Task: estimate the DFT (r2SCAN) result for orthorhombic Sc2PCl [Fmmm] (pressurized to 3 GPa).
Answer: unit-cell parameter a 6.939 Å, lattice constant b 7.458 Å, unit-cell edge length c 12.02 Å, theoretical density 3.340 g/cm^3 and average nearest-neighbor distance ⟨dNN⟩ 2.592 Å

Task: estimate the DFT (r2SCAN) result for rhombohedral RbZn2BO3F2 [R32].
Answer: unit-cell parameter a 4.945 Å, unit-cell edge length c 20.48 Å, theoretical density 3.596 g/cm^3 and average nearest-neighbor distance ⟨dNN⟩ 1.772 Å

Task: estimate the PBE+U result for orthorhombic CaCo2O3 [Pmmn].
Answer: unit-cell parameter a 4.228 Å, lattice constant b 10.32 Å and unit-cell edge length c 3.644 Å

Task: estimate the DFT (PBE) result for rhombohedral TiRuO3 [R3c].
Answer: unit-cell parameter a 4.875 Å, unit-cell edge length c 15.17 Å, theoretical density 6.285 g/cm^3 and average nearest-neighbor distance ⟨dNN⟩ 1.981 Å

Task: estimate the DFT (r2SCAN) result for orthorhombic lithium orthovanadate (Li3VO4) [Pnma] (uniaxially strained by +3% along [001]).
Answer: unit-cell parameter a 10.73 Å, lattice constant b 6.252 Å, unit-cell edge length c 5.199 Å, theoretical density 2.584 g/cm^3, average nearest-neighbor distance ⟨dNN⟩ 1.803 Å and minimum first-shell distance around O 1.712 Å

Task: estimate the DFT (PBEsol) result for tetragonal Cs3ZnCl5 [I4/mcm].
Answer: unit-cell parameter a 9.131 Å, unit-cell edge length c 14.35 Å, theoretical density 3.562 g/cm^3 and average nearest-neighbor distance ⟨dNN⟩ 2.783 Å
When Cs3ZnCl5 (I4/mcm) is measured, a = 9.242, c = 14.493 Å (292 K, diffraction).

Task: estimate the DFT (PBEsol) result for W2C [Pbcn].
Answer: unit-cell parameter a 4.714 Å, lattice constant b 6.042 Å, unit-cell edge length c 5.182 Å, theoretical density 17.09 g/cm^3, average nearest-neighbor distance ⟨dNN⟩ 2.097 Å and minimum first-shell distance around W 2.097 Å
In the lab, it shows a = 4.719, b = 6.017, c = 5.181 Å (single crystal, single-crystal X-ray diffraction, on the paper's own axes). In the lab, W2C (hexagonal) shows a density of 17.15 g/cm³ (X-ray).

Task: estimate the DFT (PBE) result for M-type lutetium tantalate (biaxial ε∥ = -0.5%, (010) plane).
Answer: unit-cell parameter a 6.905 Å, lattice constant b 10.92 Å, unit-cell edge length c 5.024 Å, theoretical density 9.761 g/cm^3, average nearest-neighbor distance ⟨dNN⟩ 1.964 Å and minimum first-shell distance around Lu 2.237 Å
When unstrained LuTaO4 (phase not stated) is measured, the density is 9.75 g/cm³.

Task: estimate the DFT (PBEsol) result for rhombohedral lanthanum lutetium oxide (LaLuO3) [R-3c] (pressurized to 12 GPa).
Answer: unit-cell parameter a 5.844 Å, unit-cell edge length c 13.69 Å, theoretical density 8.909 g/cm^3, average nearest-neighbor distance ⟨dNN⟩ 2.164 Å, minimum first-shell distance around La 2.277 Å and maximum distance from La to its first-shell neighbors 2.277 Å

Q: What does DFT (PBEsol) give for tetragonal Rb3Ca2Cl7 [I4/mmm]?
A: The unit-cell parameter a is 5.311 Å, the unit-cell edge length c is 26.79 Å, the theoretical density is 2.570 g/cm^3 and the average nearest-neighbor distance ⟨dNN⟩ is 2.832 Å.

Task: estimate the DFT (PBEsol) result for tetragonal Ba2MnCdO4 [P4/mmm] (biaxial ε∥ = -1.2%, (001) plane).
Answer: unit-cell parameter a 3.806 Å, unit-cell edge length c 9.273 Å, theoretical density 6.255 g/cm^3, average nearest-neighbor distance ⟨dNN⟩ 2.209 Å, minimum first-shell distance around O 1.903 Å and maximum distance from O to its first-shell neighbors 1.941 Å

Q: What does DFT (PBE) give for orthorhombic yttrium chromite (remark: not the ground state)?
A: The unit-cell parameter a is 5.578 Å, the lattice constant b is 7.589 Å, the unit-cell edge length c is 5.266 Å, the theoretical density is 5.628 g/cm^3 and the average nearest-neighbor distance ⟨dNN⟩ is 2.047 Å.
Experiment gives YCrO3 (Pnma) a = 5.255, c = 7.536 Å (orthorhombic perovskite, Pbnm setting, on the paper's own axes) and a density of 5780 kg/m³.

Task: estimate the DFT (r2SCAN) result for monoclinic ZnCdW2O8 [P2] (uniaxially strained by -0.8% along [100]).
Answer: unit-cell parameter a 4.816 Å, lattice constant b 5.873 Å, unit-cell edge length c 5.027 Å, theoretical density 7.865 g/cm^3, average nearest-neighbor distance ⟨dNN⟩ 1.892 Å and minimum first-shell distance around W 1.792 Å

Task: estimate the DFT (PBEsol) result for FeSi-type osmium monosilicide (biaxial ε∥ = -2%, (111) plane).
Answer: unit-cell parameter a 4.700 Å, theoretical density 13.98 g/cm^3, average nearest-neighbor distance ⟨dNN⟩ 2.375 Å, minimum first-shell distance around Os 2.365 Å, maximum distance from Os to its first-shell neighbors 2.437 Å and strain along the (111) plane normal 1.264 %
Experiment gives unstrained OsSi (P213) a = 4.729 Å and a density of 13.704 g/cm³ (X-ray).

Task: estimate the DFT (PBE) result for Ru7Ni3 [Amm2] (+0.8% biaxial strain in the (100) plane).
Answer: unit-cell parameter a 4.229 Å, lattice constant b 2.712 Å, unit-cell edge length c 22.92 Å, theoretical density 11.16 g/cm^3, average nearest-neighbor distance ⟨dNN⟩ 2.593 Å and minimum first-shell distance around Ni 2.532 Å

Q: What does DFT (PBEsol) give for monoclinic Hf2Zr3N5 [C2/m] (biaxial ε∥ = +2.4%, (010) plane)?
A: The unit-cell parameter a is 10.87 Å, the lattice constant b is 3.148 Å, the unit-cell edge length c is 8.040 Å, the theoretical density is 9.714 g/cm^3, the average nearest-neighbor distance ⟨dNN⟩ is 2.256 Å and the minimum first-shell distance around Hf is 2.237 Å.

Q: What does PBE+U give for monoclinic AgMnP2O7 [P2_1]?
A: The unit-cell parameter a is 4.837 Å, the lattice constant b is 8.446 Å, the unit-cell edge length c is 7.222 Å and the ∠(a, c) of the conventional cell is 107.1 degrees.

Task: estimate the DFT (PBEsol) result for rhombohedral InAl3P2As2 [R3m] (biaxial ε∥ = -1.5%, (0001) plane).
Answer: unit-cell parameter a 3.955 Å, unit-cell edge length c 79.29 Å, theoretical density 3.780 g/cm^3, average nearest-neighbor distance ⟨dNN⟩ 2.405 Å, minimum first-shell distance around As 2.435 Å and maximum distance from As to its first-shell neighbors 2.619 Å

Task: estimate the DFT (PBEsol) result for orthorhombic platinum silicide [Pnma] (uniaxially strained by +1.5% along [100]).
Answer: unit-cell parameter a 5.669 Å, lattice constant b 3.586 Å, unit-cell edge length c 5.894 Å, theoretical density 12.37 g/cm^3, average nearest-neighbor distance ⟨dNN⟩ 2.430 Å and minimum first-shell distance around Si 2.430 Å
When PtSi (Pnma) is measured, a = 5.595, b = 3.603, c = 5.932 Å (diffraction, on the paper's own axes). When unstrained PtSi (orthorhombic, Pnma) is measured, the density is 12.4 g/cm³ (298 K).

Q: What does DFT (PBEsol) give for cubic Zn4SeS3 [P-43m]?
A: The unit-cell parameter a is 5.429 Å, the theoretical density is 4.533 g/cm^3, the average nearest-neighbor distance ⟨dNN⟩ is 2.341 Å, the minimum first-shell distance around S is 2.330 Å and the maximum distance from S to its first-shell neighbors is 2.330 Å.

Task: estimate the PBE+D3(BJ) result for trigonal HfSnSSe3 [P3m1] (biaxial ε∥ = +3%, (0001) plane).
Answer: unit-cell parameter a 3.854 Å, unit-cell edge length c 11.84 Å, theoretical density 6.173 g/cm^3, average nearest-neighbor distance ⟨dNN⟩ 2.677 Å, minimum first-shell distance around S 2.576 Å and maximum distance from S to its first-shell neighbors 2.576 Å

Task: estimate the DFT (PBEsol) result for trigonal CaMn2Sb2 [P-3m1] (biaxial ε∥ = -0.8%, (0001) plane).
Answer: unit-cell parameter a 4.321 Å, unit-cell edge length c 7.421 Å, theoretical density 5.445 g/cm^3, average nearest-neighbor distance ⟨dNN⟩ 2.701 Å, minimum first-shell distance around Sb 2.590 Å and maximum distance from Sb to its first-shell neighbors 2.687 Å
Experiment gives unstrained CaMn2Sb2 (P-3m1) a = 4.536, c = 7.493 Å (single crystal, single-crystal XRD).

Q: What does DFT (PBEsol) give for La2Zr2O7 [Fd-3m]?
A: The unit-cell parameter a is 10.74 Å, the theoretical density is 6.139 g/cm^3 and the average nearest-neighbor distance ⟨dNN⟩ is 2.159 Å.
In the lab, it shows a = 10.819 Å (powder XRD) and a density of 6.07 g/cm³ (pyrochlore, single crystal, X-ray density, X-ray diffraction).

Q: What does PBE+U give for tetragonal NiBi2O4 [P4_2/mbc]?
A: The unit-cell parameter a is 8.513 Å and the unit-cell edge length c is 6.377 Å.